Calculated properties

crystal	symmetry	case	functional	V/N [A^3/atom]	experiment
CaAgTeI	R-3m	-	r²SCAN+D3(BJ)	32.2	-
Sb2S2Se	R3m	-	LDA	23.7	-
monoclinic ZnMg3O4	C2/m, no. 12	at 6 GPa	r2SCAN	9.1	-
tetragonal Pd2YMg2	I4/mmm, no. 139	-	HSE06	20.3	-
monoclinic VNbB8	C2/m, no. 12	-	PET-MAD-S 1.6 (machine-learned potential)	8.4	-
orthorhombic Al4Ni3Pt	Cmmm, no. 65	-	r2SCAN	12.4	-
orthorhombic AlMg2Zn3Y3La3	Imm2, no. 44	-	r2SCAN	26.4	-
wurtzite AlAs	P63mc	-1.2% uniaxial strain along [0001]	PET-OMat-S (machine-learned potential)	23.4	unstrained AlAs (F-43m): volume 22.67 Å³/atom (diffraction)
rhombohedral Ag2GeCdCl6	R3, no. 146	-	MS1	24.9	-
RbNa2Bi	Fm-3m	-	r²SCAN+D3(BJ)	31.0	-
Ga3AlN3As	Pm	+2.4% biaxial strain in the (001) plane	HSE06	13.9	-
HgZn3Se2Te2	P3m1	-	BLYP	30.3	-
orthorhombic ZnNi4La	Cmmm, no. 65	-	HSE06	14.6	-
trigonal Al3NPAs	P3m1, no. 156	-0.5% biaxial strain in the (11-20) plane	PBEsol	17.5	-
Cu2Ni3Sn2	R-3m	-	r²SCAN+rVV10	13.6	-
zinc-blende BN	-	+3.6% uniaxial strain along [111]	non-SCC DFTB (tight binding)	6.5	unstrained BN (F-43m): volume 5.91 Å³/atom (diffraction)